First-principles data

With PBE, we obtain for B2 MnZn (+1.6% equibiaxial strain in (001)) a cell volume per atom of 13.8 Å^3/atom. Experiment gives unstrained MnZn (Pm-3m) a volume of 14.47 Å³/atom (diffraction).